## Y2Zr6SO [Fm-3m, cubic]
r2SCAN results
calculated band gap: 0.0 eV

## Pb5CdS6 [P-3m1], at 2 GPa
HSE06 results
calculated band gap: 0.9 eV

## FeSi2 [Fm-3m], +0.5% biaxial strain in the (111) plane
MS-B86bl results
calculated band gap: 0.0 eV
measured: unstrained FeSi2 (β, Cmce): band gap 0.87 eV (pseudo-direct, approximate)

## δ′-NbN, +3% strain applied along the [11-20] axis
HSE06 results
calculated band gap: 0.0 eV
measured: unstrained NbN (Fm-3m): band gap 0 eV (a metal, no gap)

## KVN2 [Fd-3m, cubic]
SCAN+rVV10 results
calculated band gap: 0.8 eV

## tetragonal La2CoO4 [I4/mmm, tetragonal]
HSE06 results
remark: doubtful: the run may have ended in a false, metastable or unconverged electronic or spin state
calculated band gap: 2.0 eV

## Pb3ZnSTe3 [R3m], on the lattice of Cd3ZnSTe3
LDA results
remark: doubtful: a control may not isolate what it is meant to, or may not be quite as described
calculated band gap: 0.5 eV

## TiCo4Pt [F-43m, cubic], (111) biaxial strain, ε∥ = -1.5%, ε⊥ = 0
OFR2 results
remark: doubtful
calculated band gap: 0.0 eV

## Pt2Ni3Si4 [P3m1, trigonal]
PBEsol results
calculated band gap: 0.0 eV

## In5N2As2Sb [R3m], +2% uniaxial strain along [0001], other dimensions held
PBEsol+D3 results
calculated band gap: 0.0 eV

## A15 Nb3Al [Pm-3n], -1.5% uniaxial strain along [001]
r²SCAN+SOC results
calculated band gap: 0.0 eV
measured: unstrained Nb3Al (Pm-3n): band gap 0 eV (a metal, no gap)

## V2AlN [P6_3/mmc, hexagonal]
HSEsol results
calculated band gap: 0.0 eV